Computed values

Q: What does PBE0 give for zinc blende boron monophosphide?
A: The c33 is 368 GPa, the c44 is 201 GPa and the c66 is 201 GPa.
Experiment gives BP (F-43m) a C44 of 160 GPa (293 K).

Task: estimate the BEEF-vdW result for perovskite potassium trifluoromagnesate in Pm3̄m (remark: without LO-TO splitting).
Answer: top zone-centre optical mode 409 cm⁻¹
Experiment gives it a highest zone-centre phonon of 457 cm⁻¹ (at room temperature, by far-infrared reflectivity, on a single crystal).

Task: estimate the GGA-PBE result for chalcopyrite cadmium tin diarsenide.
Answer: c33 65.9 GPa, c44 31.0 GPa and c66 30.3 GPa

Task: estimate the MS2 result for Hg₃Se₂Br₂ in C2/m.
Answer: average volume per atom 29.9 Å3/atom
In experiments on Hg3Se2Br2 (C2/m), the volume is 28.79 Å³/atom (diffraction).

Task: estimate the MACE-MPA-0 (a learned potential that was trained on PBE), at its own relaxed structure and not DFT's result for CdCl2-type nickelous chloride.
Answer: average volume per atom 23.8 Å3/atom
In experiments on it, the volume is 20.31 Å³/atom (diffraction).

Q: What does HSEsol give for perovskite europium manganite?
A: The unit-cell edge length a is 5.830 Å, the b lattice parameter is 7.342 Å and the c-axis length is 5.309 Å.
In the lab, EuMnO3 (Pnma) shows a = 5.866, b = 7.448, c = 5.34 Å (diffraction, on the paper's own axes).

Q: What does HSE06 give for chalcopyrite MgSiP2 in I-42d (on the r2SCAN structure)?
A: The calculated bandgap energy is 2.01 eV.
When MgSiP2 (I-42d) is measured, the band gap is 2.03 eV (chalcopyrite).

Task: estimate the vdW-DF2 result for Pb3Bi(PO4)3 in Cc.
Answer: unit-cell edge length a 10.696 Å, b lattice parameter 15.108 Å, c-axis length 9.253 Å and angle between the a and c axes 125.25 °